Simulation summary

Formula  Space group  Theory  Atomic volume [Å³ per atom]  observed
Ni3SiGe3  Cm, #8  PBEsol  14  -
Zr3Te  P4/mmm, #123  r2SCAN  23  -
CaF2-type iron disilicide  -  TM  13  FeSi2 (P4/mmm): volume = 12.47 Å³/atom (diffraction)
Sc3Pd2Cu  P-3m1  r2SCAN  18  -